formula & symmetry & case & theory & result & lab value \\
\hline
Ac4IrCSeI & P3m1 & - & r²SCAN & formation energy per atom -1.13 eV atom⁻¹ & - \\
SnGa$_2$ZnN$_4$ & I-4 & (100) face & r²SCAN & ionization energy 4.87 eV & - \\
Cu$_2$N$_4$H$_{12}$SO$_4$ & I-42d & - & r²SCAN+U & total magnetic moment per atom 0.00 μ_B/atom & - \\
SnZrOs$_2$ & Fm-3m & - & r²SCAN & cell volume per atom 16.9 A^3/atom & - \\
Ti$_4$Sc$_9$N$_{14}$ & P-1 & - & r²SCAN & total magnetic moment per atom 0.00 μ_B/atom & - \\
2H-tungsten disulphide & P6$_3$/mmc & temperature: 300 & HSE06+D3 & lattice part of the thermal conductivity parallel to c at 300 K (Boltzmann transport theory, HSE06 hybrid DFT) 7.97 W/(m·K) & thermal conductivity 1.7 W/(m K) (along c, 295 K) \\
InAgSr$_2$As$_2$H$_2$ & P-4m2 & - & r²SCAN & compression modulus 46 GPa & - \\
Ni$_2$ZnSeO$_6$ & R-3 & - & r²SCAN+U & largest site-resolved magnetic moment 1.66 μ_B; spontaneous magnetization 0.00 T; energy by which FM order is favored over the best competing order -3.1 meV per magnetic atom & - \\